DFT results

According to DFT-LDA, Ni3Al (Fm-3m) has a cell volume per atom of 10.6 Å³/atom.

According to PET-OMat-S (machine-learned potential), InAl2N3 (P-3m1) (+3% uniaxial strain along [1-100]) has a strain energy of 8.797 meV atom⁻¹ and a uniaxial normal stress (compression negative) of 9.079 GPa.

At the HSE level, C15 TaV2 shows a cell volume per atom of 14.7 Å³/atom. Experimentally, it has a volume of 15.29 Å³/atom (diffraction).

At the PBEsol+D3(BJ) level, AlSiCN (#156) (under biaxial strain of +1.5% in the (11-20) plane) shows a cell volume per atom of 10.6 Å³/atom.

According to AM05, γ-Nb4N3 has a density of states within about 0.2 eV of the Fermi energy of 0.398 states/eV per atom.

At the GGA-PBEsol level, ordered BeCd0.25Zn0.75S2 (#156) shows an elastic stiffness coefficient c13 of 46.34 GPa, an elastic stiffness coefficient c33 of 188.4 GPa, an elastic stiffness coefficient c44 of 33.50 GPa, a Poisson's ratio (Voigt–Reuss–Hill average) of 0.289, a polycrystalline longitudinal sound velocity of 6.102 km s⁻¹ and a polycrystalline shear wave velocity of 3.322 km s⁻¹.

According to SCAN, ordered Cs0.2Rb0.2Li0.6I (#8) has a computed Eg (direct) of 4.480 eV.

According to r2SCAN+D3(BJ), TiP2O6F2 (#147) has a ΔHf of -2.81 eV/atom.

At the HSE level, IrRhCdGa (#216) shows a minimum optical phonon frequency ω_min at the Γ point (imaginary modes negative) of 150.8 cm^-1.

According to r²SCAN, ordered Hg0.25Mg0.75S0.5Te0.5 (#160) has a mass density of 4.339 g/cm³, a nearest-neighbor distance averaged over all atoms of 2.579 Å, a length of lattice vector a of 4.308 Å, a lattice parameter c of 42.34 Å and an average Mg-site bond length (4 nearest neighbors) of 2.607 Å.

At the r2SCAN+D3(BJ) level, ordered Hf3Te0.5Se1.5 (#38) (under biaxial strain of +1.5% in the (001) plane, other dimensions fixed) shows a minimum optical phonon frequency ω_min at the Γ point (imaginary modes negative) of 65.40 cm^-1.

According to PET-OMAD-S (machine-learned potential), YScZn2Ga2 (P-3m1) has a cell volume per atom of 18.1 Å³/atom.

At the HSE level, Ba4CoCuAg2N2 (I4/mmm) (remark: without LO-TO splitting) shows an ω_max(Γ) of 773 cm^-1.

According to GGA-PBEsol, ordered Mg0.5Zn0.5S (#115) has a minimum optical phonon frequency ω_min at the Γ point (imaginary modes negative) of 95.95 cm^-1, an average κL at room temperature of 16.25 W m-1 K-1, a lattice thermal conductivity perpendicular to the c axis at room temperature of 17.17 W m-1 K-1, a c-axis component of the lattice thermal conductivity tensor at room temperature of 14.40 W m-1 K-1 and a κl,avg (300 K, no isotope scattering) of 16.94 W m-1 K-1.

At the GGA-PBEsol level, BeZn3Te4 (#215) (under biaxial strain of +3% in the (001) plane) (remark: without LO-TO splitting) shows an ω_max(Γ) of 411 cm^-1.

According to HSE, Sc2C (P-3m1) (-0.5% biaxial strain in the (0001) plane) has a minimum optical phonon frequency ω_min at the Γ point (imaginary modes negative) of 204.9 cm^-1.

At the HSE level, Fe2CoGe (#123) (under biaxial strain of +0.5% in the (100) plane) shows a cell volume per atom of 12.9 Å³/atom.

According to GGA-PBEsol, ordered AlSe0.5S0.5 (#31) has a polycrystalline shear wave velocity of 2.247 km s⁻¹ and a Debye temperature ΘD from the average sound velocity of 258.0 K.

According to r²SCAN, Sb2ScAlO6 (#160) (shear strain of +0.75% between the [1-100] and [0001] directions) has an εs of 13.0.

At the HSE level, YLuTa2O8 (C2) shows a maximum zone-centre vibrational frequency of the computational cell of 832.4 cm^-1 and an energy of mixing ΔE_mix (reference states: YTaO4 and LuTaO4, both in space group C2/c) of 0.757 meV atom⁻¹.

At the HSE level, RbCrSe2 (#160) shows a cell volume per atom of 26.8 Å³/atom.

At the GGA-PBEsol level, SbAl3P4 (P3m1) shows a minimum optical phonon frequency ω_min at the Γ point (imaginary modes negative) of -37.61 cm^-1.

At the vdW-DF-cx level, Ti3TaO (#221) shows a density of states within about 0.2 eV of the Fermi energy of 0.769 states/eV per atom, a Voigt–Reuss–Hill shear modulus of 72.01 GPa, an E_VRH of 191.0 GPa, an elastic stiffness coefficient c11 of 239.6 GPa, an elastic stiffness coefficient c12 of 154.4 GPa and an elastic stiffness coefficient c44 of 102.4 GPa.

According to GGA-PBEsol, In2Ga2SbAs3 (C2) has a Voigt–Reuss–Hill shear modulus of 30.66 GPa, an E_VRH of 78.07 GPa, a maximum zone-centre vibrational frequency of the computational cell of 249.2 cm^-1, an energy of mixing ΔE_mix (reference states: InGaAs2 and InGaSb2, both in space group I-42d) of 13.41 meV atom⁻¹, a Poisson's ratio (Voigt–Reuss–Hill average) of 0.273 and an empirical-model Hv of 4.630 GPa.